Formula & Space group & Functional & Remark & Result & observed \\
\hline
NaLuW2O8 & I-4m2 & HSE06 & - & theoretical E$_{g}$^dir 5.59 eV & - \\
AgI & Fm-3m & HSE06 & - & theoretical E$_{g}$^dir 3.51 eV & AgI (P63mc): band gap = 2.8 eV \\
Cs3 Mn1 O4 & P2$_{1}$/m & r²SCAN+U & - & theoretical E$_{g}$^dir 2.38 eV & - \\
KOsF$_{6}$ (potassium hexafluoroosmate(V)) & R-3 & HSE06 & - & theoretical E$_{g}$^dir 3.80 eV & - \\
Ba2 Lu2 O7 Zr1 & C2/m & HSE06 & - & theoretical E$_{g}$^dir 4.34 eV; crystallographic density D$_{x}$ 7.65 g/cc; formation energy with respect to competing phases 101 meV per atom & - \\
La1 Mo1 O3 & Pnma & r²SCAN+U+rVV10 & - & theoretical E$_{g}$^dir 2.95 eV & - \\
Al4 As5 Ga5 Te6 & C2 & HSE06 & - & theoretical E$_{g}$^dir 1.76 eV & - \\
MgAl$_{2}$H$_{8}$ (magnesium alanate) & P2 & HSE06 & - & theoretical E$_{g}$^dir 3.43 eV & - \\
Cs1 O3 Ru1 & Pmmn & r²SCAN & - & theoretical E$_{g}$^dir 1.21 eV & - \\
Bi1 I2 Li5 & R3m & r²SCAN+rVV10 & - & theoretical E$_{g}$^dir 1.64 eV & - \\
MgZnTeSe & Cc & HSEsol & - & theoretical E$_{g}$^dir 2.69 eV; crystallographic density D$_{x}$ 4.54 g/cc; formation energy with respect to competing phases 65 meV per atom & - \\
Cu1 Ga2 Li1 Se4 & Pc & HSE06 & - & theoretical E$_{g}$^dir 2.23 eV & - \\
Ca1 P2 Sn2 & P6$_{3}$/mmc & r²SCAN & - & theoretical E$_{g}$^dir 1.52 eV & - \\
Br7 Ca2 Cs3 & I4/mmm & r²SCAN0 & - & theoretical E$_{g}$^dir 6.82 eV; crystallographic density D$_{x}$ 3.64 g/cc; formation energy with respect to competing phases 0 meV per atom & - \\
Br6 Cs1 Rb2 Y1 & Pc & HSE06 & - & theoretical E$_{g}$^dir 5.86 eV & - \\
O8 Rh2 Sb1 Ta1 & Imm2 & HSE06 & - & theoretical E$_{g}$^dir 2.16 eV & - \\
ErYCl6 & P-3 & HSE06 & 4f levels left out & theoretical E$_{g}$^dir 5.10 eV & - \\
As2 Cl9 Cs3 & P-3m1 & HSE06 & - & theoretical E$_{g}$^dir 3.21 eV & - \\
Ba2 Cl6 Ra1 & P-6 & r²SCAN0 & - & theoretical E$_{g}$^dir 6.92 eV; crystallographic density D$_{x}$ 4.40 g/cc; formation energy with respect to competing phases 9 meV per atom & - \\
Bi2 Br1 O4 Sc1 & P4/mmm & vdW-DF-cx & - & theoretical E$_{g}$^dir 1.76 eV & - \\
Cs1 Fe1 O2 & P4$_{1}$2$_{1}$2 & r²SCAN+U & - & theoretical E$_{g}$^dir 3.74 eV & - \\
Mn1 O6 Ti1 Y2 & P2$_{1}$/c & r²SCAN+U & - & theoretical E$_{g}$^dir 2.22 eV & - \\
C2 Cl1 Sc3 & C2/m & HSE06 & - & theoretical E$_{g}$^dir 0.79 eV & - \\
elpasolite Cs$_{2}$KTbCl$_{6}$ & - & r²SCAN0 & 4f levels left out & theoretical E$_{g}$^dir 7.62 eV & - \\
famatinite Cu$_{3}$SbS$_{4}$ & - & HSE06 & - & theoretical E$_{g}$^dir 0.83 eV; crystallographic density D$_{x}$ 4.64 g/cc; formation energy with respect to competing phases -39 meV per atom & band gap = 0.74 eV (famatinite, 298 K), density = 4.687 g/cm³ (famatinite, 298 K, mineral, pycnometric) \\
Cu2 O4 Tl1 V1 & P-42$_{1}$c & PBEsol & - & theoretical E$_{g}$^dir 2.12 eV & - \\
ScHCl2 & P63/mmc & HSE06 & - & theoretical E$_{g}$^dir 4.19 eV & - \\
Cs2YInCl6 & Fm-3m & HSE06 & - & theoretical E$_{g}$^dir 3.96 eV & - \\
SrS$_{2}$ (strontium disulfide) & I4/mcm & HSE06 & - & theoretical E$_{g}$^dir 3.04 eV & - \\
Bi1 Se3 Tl3 & R3m & HSE06 & - & theoretical E$_{g}$^dir 1.33 eV; theoretical SOC-corrected band gap 0.95 eV & - \\
Al1 C2 Ga1 Na2 & P-4m2 & r²SCAN & - & theoretical E$_{g}$^dir 1.81 eV & - \\
spinel zinc thioaluminate & - & HSEsol & - & theoretical E$_{g}$^dir 3.39 eV; crystallographic density D$_{x}$ 3.34 g/cc; formation energy with respect to competing phases -46 meV per atom & density = 3.3 g/cm³ (spinel, experimental density) \\